First-principles data

Compound & Space group & Case & Theory & Remark & Result & lab value \\
\hline
TiNiSnS3 & - & arsenic substituting for tin in a sheet, 1 in every 6 substituted & DFT (PBEsol) & - & substitution energy E_sub 0.47 eV & - \\
HfZr2Ti5N8 & R3m & O substituting for N (site 6 of 8), 12.5% O & r2SCAN meta-GGA & - & cell length a 3.085 Å; lattice constant c 60.77 Å; doped-site bond distance d_avg, averaged over the 6 nearest neighbours 2.280 Å; atomic volume change ΔΩ/Ω0 0.210 % & - \\
Cs2Te3 & Immm, no. 71 & antimony substituting for tellurium (4-fold site), 1 in every 21 substituted & DFT (PBEsol) & - & total spin moment ms of the cell 1 μ_B; largest atomic spin magnetic moment 0.309 μ_B & - \\
TiV2Ru & F-43m, no. 216 & (110) surface plane, 6.4 Å slab & DFT (PBEsol) & - & surface formation energy 2.78 J/m2 & - \\
MgAgCu2 & I4/mmm & (100) surface, 7.7 Å film & HSE06 hybrid DFT & - & calculated band gap Eg 0.00 eV & - \\
NiC2N2S2 & C2/m & - & rVV10 & - & largest atomic spin magnetic moment 1.342 μ_B & ordered moment 1.75 μB (for Ni, 1.5 K, neutron powder diffraction) \\
Ag2Cu3Al8 & Cmmm, no. 65 & - & DFT (PBEsol) & - & V/N 16.0 Å³ per atom & - \\
TiAu2Zn2 & Cmcm, no. 63 & (001) surface plane, 8.6 Å slab & vdW-DF-cx & doubtful: it includes the strain energy of another functional's geometry & surface formation energy 1.96 J/m2 & - \\
ScMn2Ga4 & I4/mmm, no. 139 & - & r2SCAN meta-GGA & - & density of electronic states g(E) within roughly 0.4 eV on either side of the Fermi level 0.511 states/eV per atom; spin polarization near the Fermi level -11.52 %; largest atomic spin magnetic moment 2.966 μ_B & - \\
SC16 GaAs & - & molybdenum substituting for gallium, 1 in every 16 substituted & MACE-MPA-0 (machine-learned potential) & - & substitution energy E_sub 1.92 eV & - \\
Mg2AgGaSe4 & I-42m, no. 121 & platinum substituting for silver, 1 in every 8 substituted & r2SCAN meta-GGA & - & cell length a 6.020 Å; lattice constant c 11.24 Å; doped-site bond distance d_avg, averaged over the 4 nearest neighbours 2.548 Å; atomic volume change ΔΩ/Ω0 -0.492 % & - \\
ordered Mg0.5Cd0.5Se & P-4m2, no. 115 & phosphorus substituting for selenium, 1 in every 16 substituted & MACE-MPA-0 (machine-learned potential) & - & substitution energy E_sub 1.54 eV & - \\
Ba2IrO4 & I4/mmm & Fe substituting for Ir, 1 in 5 & r2SCAN meta-GGA & doubtful: the cells may be in different spin or electronic states, so their differences needn't come from the stated change & substitution energy E_sub -3.12 eV & - \\
ordered PbSn2S1.5Se1.5 & P2/m, no. 10 & (110) surface plane, 7.2 Å slab & HSE06 hybrid DFT & - & CBM depth below vacuum 4.23 eV & - \\
LaMoO4 & C2/c, no. 15 & (010) surface plane, 11.4 Å slab & r2SCAN meta-GGA & - & avg. NN distance rNN 1.944 Å; height difference between the highest and lowest nuclei in the film 10.79 Å; minimum distance between any two atoms 1.742 Å & - \\
MnS2O6F2 & P-3 & neutral S vacancy, 33-atom cell & vdW-DF-cx & doubtful & total spin moment ms of the cell 8.999 μ_B; largest atomic spin magnetic moment 3.131 μ_B & - \\